Calculated properties

formula; symmetry; case; method; remark; result; lab value
LiIrGa2; #225; -; LDA; -; "near-Fermi-level density of states (DOS, window half-width ≈ 0.2 eV) 0.380 states/eV per atom; average electron speed at the Fermi level 8.262 10⁵ m/s; polycrystalline shear modulus in the Voigt-Reuss-Hill approximation 43.38 GPa; E_VRH 118.7 GPa; elastic modulus C11 167.7 GPa; elastic modulus C12 141.4 GPa"; -
FePt; #221; constrained to the FeCo lattice; PBEsol; -; "mean nearest-neighbour distance 2.424 Å; mean Pt-site bond distance (CN = 8) 2.424 Å"; -
FeSi-type OsSi; #198; -; PBE; -; incompressibility 212 GPa; -
layered perovskite Sr2RuO4; #139; -0.8% equibiaxial strain in (001); PBE; -; average volume per atom 13.7 Å³/atom; unstrained Sr2RuO4 (I4/mmm): volume = 13.63 Å³/atom (295 K, diffraction)
half-Heusler TaFeSb; -; -1% equibiaxial strain in (001); PBEsol; -; ε(0) 34.9; -
zinc-blende SiC; -; -; LAK; -; "polycrystalline shear modulus in the Voigt-Reuss-Hill approximation 210.7 GPa; E_VRH 479.0 GPa; elastic modulus C11 417.9 GPa; elastic modulus C12 120.5 GPa; elastic modulus C44 266.2 GPa"; shear modulus = 192 GPa (zinc blende (3C, beta), quoted earlier experiment), Young's modulus = 466 GPa (β (cubic), bulk value), C11 = 390 GPa (cubic), C12 = 142 GPa (cubic), C44 = 256 GPa (cubic)
cubic RbCdF3; Pm-3m; -; PBEsol; -; average electron effective mass 0.42 m₀; -
ordered HfS0.25Se1.75; #156; -; HSE06@PBE; -; computed direct band gap 2.188 eV; -
TiTaWMo; #35; +0.8% equibiaxial strain in (010); LDA; -; "near-Fermi-level density of states (DOS, window half-width ≈ 0.2 eV) 1.046 states/eV per atom; E_strain 1.743 meV atom⁻¹; average of the two in-plane principal stresses (tension taken as positive) 2.464 GPa"; -
In4GaAl3N8; #156; -; r2SCAN; -; harmonic average of the effective mass of holes over crystal directions 0.436 m₀; -
CaI2; #58; uniaxial strain ε = -0.8% along [010]; PBEsol; without LO-TO splitting; highest optical phonon frequency at Γ 194 cm⁻¹; -
MoWCr2N2; #99; -; PBE; -; average volume per atom 10.8 Å³/atom; -
Mo2CoNi; #10; constrained to the Fe2CoNi lattice; PBEsol; -; "near-Fermi-level density of states (DOS, window half-width ≈ 0.2 eV) 1.089 states/eV per atom; average electron speed at the Fermi level 2.969 10⁵ m/s"; -
spinel MgY2S4; -; -; HSE06; -; computed electronic band gap 2.78 eV; MgY2S4 (monoclinic): band gap = 2.38 eV
matlockite-type LaOCl; -; -; PBEsol; -; computed electronic band gap 3.92 eV; -
VHfZrNbO8; #82; -; r2SCAN+D3(BJ); -; computed electronic band gap 0.83 eV; -